DFT results

formula; symmetry; case; functional; volume per atom [Å^3/atom]; experiment
C4H6O2S2; P-1; under 4.5 GPa; rVV10; 8.9; C4H6O2S2 (P-1) at ambient pressure: volume 10.92 Å³/atom (153 K, diffraction)
Rb2PdPtO4; Amm2; -1.2% biaxial strain in the (100) plane; LDA; 19.2; -